When Sr substituting for Cs in Cs2PdI2Cl4 [I4/mmm] (1 in 8) is calculated with HSE, the calculated widest gap in the density of states around E$_F$ is 1.105 eV and the calculated occupied-unoccupied gap is 0.000 eV.
We ran ωB97X on germanium at the bismuth position (GeBi) in CsLi$_2$BiBr$_6$ (cesium lithium bismuth bromide) [R$\bar{3}$] (1/4 substitution) (remark: doubtful) and found that its calculated widest gap in the density of states around E$_F$ is 5.077 eV.
When undoped MgGeP2 (sphalerite, F-43m) is measured, the band gap is 2.0 eV. When Ag substituting for Ge in MgGeP2 [I-42d] (25% Ag) is calculated with PBEsol+SOC, the calculated widest gap in the density of states around E$_F$ is 0.591 eV and the calculated occupied-unoccupied gap is 0.000 eV.
We ran r²SCAN on sulfur at the oxygen position (SO) (site 2 of 3) in K$_6$Fe$_2$O$_5$ (potassium iron oxide) [Cm] (1/10 substitution) and found that its calculated widest gap in the density of states around E$_F$ is 1.888 eV and its calculated occupied-unoccupied gap is 1.888 eV.
Experimentally, undoped BeS (F-43m) has a band gap of 5.5 eV. When manganese at the beryllium position (MnBe) in zincblende beryllium monosulfide [F$\bar{4}$3m] (1/27 substitution) is calculated with r2SCAN+rVV10, the calculated widest gap in the density of states around E$_F$ is 2.529 eV and the calculated occupied-unoccupied gap is 2.529 eV.
We ran HSE on FrAsTeO6 [P312] and found that its calculated widest gap in the density of states around E$_F$ is 4.712 eV and its calculated occupied-unoccupied gap is 4.712 eV.
We ran HSE on MgCO$_3$ (magnesium carbonate) [P321] and found that its calculated widest gap in the density of states around E$_F$ is 6.973 eV and its calculated occupied-unoccupied gap is 6.973 eV.
As measured, undoped SrTiO3 (perovskite, I4/mcm) has a band gap of 3.22 eV (single crystal, 8 K, photoluminescence). When silicon at the oxygen position (SiO) (4-fold site) in antiferrodistortive strontium titanium trioxide (1/24 substitution) is calculated with HSE, the calculated widest gap in the density of states around E$_F$ is 1.550 eV, the calculated occupied-unoccupied gap is 1.550 eV, the total spin moment per cell is 2 μB and the largest atomic spin magnetic moment is 0.663 μB.
We ran TM on a neutral Se vacancy (site 1 of 5) in In3Ga5Se5S3 [P3m1] (64-atom cell) and found that its calculated widest gap in the density of states around E$_F$ is 0.256 eV and its calculated occupied-unoccupied gap is 0.256 eV.
In the lab, GaN (F-43m) shows a band gap of 3.3 eV (zincblende, 0 K). We ran HSE on zincblende gallium mononitride and found that its calculated widest gap in the density of states around E$_F$ is 3.033 eV and its calculated occupied-unoccupied gap is 3.033 eV.
We ran HSE on a neutral titanium-site vacancy (VTi) in TiSi$_4$C$_5$ [Imm2] (supercell size: 50 atoms) and found that its calculated widest gap in the density of states around E$_F$ is 1.599 eV, its calculated occupied-unoccupied gap is 1.599 eV and its total spin moment per cell is 2 μB.
When a neutral nitrogen-site vacancy (VN) in a sheet of PdN$_2$O$_6$ (supercell size: 36 atoms) is calculated with HSE, the calculated widest gap in the density of states around E$_F$ is 3.061 eV, the calculated occupied-unoccupied gap is 3.061 eV, the total spin moment per cell is 1 μB and the largest atomic spin magnetic moment is 0.330 μB.
In experiments on MnSe (NaCl type, Fm-3m), the band gap is 2.5 eV. We ran DSH on MnSe (manganese monoselenide) [I$\bar{4}$m2] and found that its calculated widest gap in the density of states around E$_F$ is 3.543 eV, its calculated occupied-unoccupied gap is 3.543 eV and its largest atomic spin magnetic moment is 4.629 μB.
We ran GAM on In2Al4AsSb5 [P1] and found that its calculated widest gap in the density of states around E$_F$ is 0.401 eV and its calculated occupied-unoccupied gap is 0.401 eV.
We ran HSE on a neutral gallium-site vacancy (VGa) (site 1 of 4) in GeGa$_4$Se$_7$ [Pc] (supercell size: 48 atoms) and found that its calculated widest gap in the density of states around E$_F$ is 1.532 eV, its calculated occupied-unoccupied gap is 0.428 eV, its total spin moment per cell is 1 μB and its largest atomic spin magnetic moment is 0.382 μB.
We ran LDA on HfSnSe$_4$ (hafnium tin selenide) [P$\bar{3}$m1] and found that its calculated widest gap in the density of states around E$_F$ is 0.241 eV and its calculated occupied-unoccupied gap is 0.241 eV.